orthorhombic Cs2As3 (Fmmm, orthorhombic) / HSE06 hybrid DFT / computed minimum direct band gap: 1.00 eV / computed electronic band gap Eg with SOC included: 0.95 eV
tetragonal V8Cr (I4/mmm, tetragonal) / r2SCAN meta-GGA / ρ: 6.45 g/cm^3 / cohesive energy: 4.53 eV per atom / density of states at the Fermi level: 1.27 per eV per atom
monoclinic Ir2O5 (C2/c, monoclinic) / r2SCAN meta-GGA / maximum on-site magnetic moment: 0.27 Bohr magnetons / μ0M: 0.00 T / magnitude of the spin polarization at the Fermi level: 0.00 % / min(E_non-FM) − EFM: -14 meV per magnetic atom
rucklidgeite (PbBi2Te4) / HSE06 hybrid DFT / computed minimum direct band gap: 0.94 eV / computed electronic band gap Eg with SOC included: 0.10 eV; vs experiment: band gap 0.23 eV (an indirect gap, at 17 K, by angle-resolved photoemission, on a single crystal)